{"compound": "LaPb2TaO6", "space_group": "C2/m, monoclinic", "system": "+2.4% (001) biaxial strain", "method": "HSE06@PBE", "computed band gap [eV]": 2.85}
{"compound": "Tl3Br2I", "space_group": "P-6m2, hexagonal", "system": "under uniaxial strain of +0.5% in the [0001] direction", "method": "r²SCAN", "computed band gap [eV]": 2.09}
{"compound": "cubic BaCl2", "space_group": "Fm-3m, cubic", "system": "under uniaxial strain of +0.5% in the [001] direction", "method": "B3PW91", "computed band gap [eV]": 7.28}
{"compound": "GaS", "space_group": "P-6m2, hexagonal", "system": "same cell size and shape as GaSe", "method": "HSE06@PBE", "computed band gap [eV]": 1.59, "experimental value": "unstrained GaS (hexagonal, P63/mmc): band gap = 2.59 eV (indirect)"}
{"compound": "AgPd2AuIn2", "space_group": "P3m1", "system": "-0.8% biaxial strain in the (11-20) plane", "method": "GGA-PBE", "computed band gap [eV]": 0.00}
{"compound": "delta-MgB2H8", "system": "-0.5% (100) biaxial strain", "method": "optB86b-vdW", "computed band gap [eV]": 5.37}
{"compound": "NaBiS2", "space_group": "R-3m, rhombohedral", "system": "under uniaxial strain of +1% in the [11-20] direction", "method": "HSE03", "computed band gap [eV]": 1.91, "experimental value": "NaBiS2 (alloy, Fm-3m): band gap = 1.4 eV (nanostructure, optical absorption)"}
{"compound": "theta-Al2O3", "space_group": "C2/m", "system": "-4.5% biaxial strain in the (001) plane, other dimensions held", "method": "GGA-PBEsol", "computed band gap [eV]": 5.36, "experimental value": "unstrained Al2O3 (θ, C2/m): band gap = 7.4 eV"}